compound	symmetry	case	functional	result	measured
CsLiSO4	#216	-	r2SCAN	lowest optical-branch frequency at the BZ center (negative for an imaginary mode) 66.63 cm^-1; mean high-frequency relative permittivity 2.266; isotropically averaged refractive index n(λ → ∞) 1.505; optical birefringence (extraordinary minus ordinary) 0.000	-
anti-CdI2-type Ti2O	-	uniaxial strain ∥ [1-100]: +2%, transverse dimensions constant	PBEsol	lowest optical-branch frequency at the BZ center (negative for an imaginary mode) 147.2 cm^-1	-
ordered CdS0.25Se0.25Te0.5	#160	(0001) plane strained biaxially by +1%	PET-MAD-S 1.6 (machine-learned potential)	lowest optical-branch frequency at the BZ center (negative for an imaginary mode) 20.05 cm^-1	-
CsSrSb	#129	-	PET-OMat-S+D3(BJ) (machine-learned potential)	lowest optical-branch frequency at the BZ center (negative for an imaginary mode) 37.06 cm^-1; mean κ_lat (T = 300 K) 1.082 W m⁻¹ K⁻¹; in-plane (⊥ c) lattice thermal conductivity at 300 K 1.246 W m⁻¹ K⁻¹; phonon thermal conductivity along the c-axis at 300 K 0.754 W m⁻¹ K⁻¹; isotropic average of the lattice thermal conductivity tensor at 300 K in the absence of isotopic disorder 1.084 W m⁻¹ K⁻¹	-
ScZrSi2P2	#99	-	PET-MAD-S 1.6 (machine-learned potential)	lowest optical-branch frequency at the BZ center (negative for an imaginary mode) 108.2 cm^-1	-
WTaGe2Si2	#38	-	PET-OMat-S (machine-learned potential)	lowest optical-branch frequency at the BZ center (negative for an imaginary mode) 115.0 cm^-1	-
ordered Mg0.4Zn0.6O	#119	-	PET-OMAD-S+D3(BJ) (machine-learned potential)	lowest optical-branch frequency at the BZ center (negative for an imaginary mode) 88.64 cm^-1; mean κ_lat (T = 300 K) 25.95 W m⁻¹ K⁻¹; in-plane (⊥ c) lattice thermal conductivity at 300 K 30.85 W m⁻¹ K⁻¹; isotropic average of the lattice thermal conductivity tensor at 300 K in the absence of isotopic disorder 27.70 W m⁻¹ K⁻¹	-
VNi	#11	uniaxial [010] strain of +1.6%	PBEsol	lowest optical-branch frequency at the BZ center (negative for an imaginary mode) 125.9 cm^-1	-
chalcostibite CuSbS2	Pnma	+3% uniaxial strain along [100]	r2SCAN	lowest optical-branch frequency at the BZ center (negative for an imaginary mode) 34.27 cm^-1; mean κ_lat (T = 300 K) 2.792 W m⁻¹ K⁻¹; isotropic average of the lattice thermal conductivity tensor at 300 K in the absence of isotopic disorder 2.800 W m⁻¹ K⁻¹	unstrained CuSbS2 (Pnma): thermal conductivity = 1.5 W/(m K) (300 K)
MgGa2Se4	R-3m	on the lattice of MgAl2Se4	vdW-DF3-opt2	lowest optical-branch frequency at the BZ center (negative for an imaginary mode) 34.35 cm^-1	-
alpha-cristobalite GeO2	P41212	+1.5% uniaxial strain along [100]	PBEsol	lowest optical-branch frequency at the BZ center (negative for an imaginary mode) 67.72 cm^-1; mean high-frequency relative permittivity 2.963; isotropically averaged refractive index n(λ → ∞) 1.721	unstrained GeO2 (P42/mnm): electronic permittivity = 4.1 (in the basal plane); unstrained GeO2 (quartz, P3121): refractive index = 1.735
CaInGeH	P3m1	-	PBEsol	lowest optical-branch frequency at the BZ center (negative for an imaginary mode) 123.2 cm^-1	-
TiMoVCrC2	#99	-	HSE06	lowest optical-branch frequency at the BZ center (negative for an imaginary mode) 165.4 cm^-1	-
K2BeO2	#139	-	r2SCAN	lowest optical-branch frequency at the BZ center (negative for an imaginary mode) 81.31 cm^-1; mean κ_lat (T = 300 K) 4.068 W m⁻¹ K⁻¹; in-plane (⊥ c) lattice thermal conductivity at 300 K 4.487 W m⁻¹ K⁻¹; phonon thermal conductivity along the c-axis at 300 K 3.231 W m⁻¹ K⁻¹; isotropic average of the lattice thermal conductivity tensor at 300 K in the absence of isotopic disorder 4.093 W m⁻¹ K⁻¹	-
Rb2TiCl4Br2	#87	cell parameters taken from Rb2ZrCl4Br2	HSE06	lowest optical-branch frequency at the BZ center (negative for an imaginary mode) 28.15 cm^-1	-
rock-salt ScSe	#225	(001) plane strained biaxially by +1%	LDA	lowest optical-branch frequency at the BZ center (negative for an imaginary mode) 240.1 cm^-1	-